First-principles data

* AlB$_{3}$P$_{4}$ [P$\bar{4}$3m]: DFT-PBE atomic volume 14 Å^3/atom
* Ag$_{3}$Sn [P$\bar{3}$m1]: optB86b-vdW atomic volume 19 Å^3/atom; vs experiment: Ag3Sn (Pmmn): volume 18.49 Å³/atom (diffraction)
* TaNbC [P3m1]: SevenNet-l3i5 (machine-learned potential) atomic volume 14 Å^3/atom
* smithsonite (ZnCO$_{3}$), at 2.5 GPa: DFT-PBE atomic volume 10 Å^3/atom; vs experiment: ZnCO3 (R-3c) at ambient pressure: volume 9.39 Å³/atom (diffraction)
* HfVNbN$_{3}$ [I4mm]: DFT-PBEsol (remark: not the ground state; doubtful) atomic volume 10 Å^3/atom
* Be [P63/mmc], -2.4% uniaxial strain along [0001]: MACE-MPA-0 (machine-learned potential) atomic volume 8 Å^3/atom; vs experiment: unstrained Be (P63/mmc): volume 8.11 Å³/atom (diffraction)
* bcc Ba: DFT-PBEsol atomic volume 58 Å^3/atom; vs experiment: volume 63.44 Å³/atom (300 K, diffraction)
* ZrAu$_{2}$ [I4/mmm]: DFT-PBE atomic volume 19 Å^3/atom
* Nb$_{3}$Rh [Pm$\bar{3}$n]: DFT-PBE atomic volume 17 Å^3/atom; vs experiment: volume 16.73 Å³/atom (diffraction)
* delta-TiH$_{2}$ [Fm$\bar{3}$m]: DFT-PBE atomic volume 7 Å^3/atom; vs experiment: volume 7.25 Å³/atom (diffraction)
* K2Te [Fm-3m], -2% biaxial strain in the (001) plane: DFT-PBE atomic volume 45 Å^3/atom; vs experiment: unstrained K2Te (Fm-3m): volume 45.15 Å³/atom (diffraction)
* hcp Sc: DFT-r2SCAN atomic volume 25 Å^3/atom; vs experiment: volume 24.97 Å³/atom (diffraction)
* TaMo3 [Fm-3m]: PET-OMAD-S (machine-learned potential) atomic volume 16 Å^3/atom
* RbYS$_{2}$ [R$\bar{3}$m]: DFT-PBEsol atomic volume 26 Å^3/atom; vs experiment: volume 26.95 Å³/atom (302 K, diffraction)
* AgAl$_{4}$ [I4/m]: MACE-MPA-0 (machine-learned potential) atomic volume 17 Å^3/atom
* cubic ZnTe, (001) plane strained biaxially by -1.2%: DFT-PBEsol atomic volume 28 Å^3/atom; vs experiment: unstrained ZnTe (F-43m): volume 28.08 Å³/atom (diffraction)
* Cs$_{2}$AgSbBr$_{6}$ double perovskite: DFT-PBE atomic volume 37 Å^3/atom
* thiogallate-type CdAl$_{2}$S$_{4}$: PET-OMAD-S (machine-learned potential) atomic volume 22 Å^3/atom; vs experiment: volume 22.82 Å³/atom (diffraction)
* ZnO [F$\bar{4}$3m]: DFT-PBEsol atomic volume 12 Å^3/atom; vs experiment: ZnO (P63mc): volume 11.90 Å³/atom (298 K, diffraction)
* Ti$_{2}$CuAl [P4/mmm]: DFT-r2SCAN atomic volume 15 Å^3/atom
* TiNbTaAl5 [P4/mmm]: DFT-PBE atomic volume 16 Å^3/atom
* body-centered cubic Li: DFT (LDA) atomic volume 19 Å^3/atom; vs experiment: volume 21.61 Å³/atom (293 K, diffraction)
* cuprite (Cu$_{2}$O), uniaxially strained by +1% along [001]: PET-OMat-S (machine-learned potential) atomic volume 13 Å^3/atom; vs experiment: unstrained Cu2O (Pn-3m): volume 12.97 Å³/atom (diffraction)
* tetragonal CsO2 [I4/mmm]: DFT-PBEsol atomic volume 22 Å^3/atom; vs experiment: volume 24.55 Å³/atom (diffraction)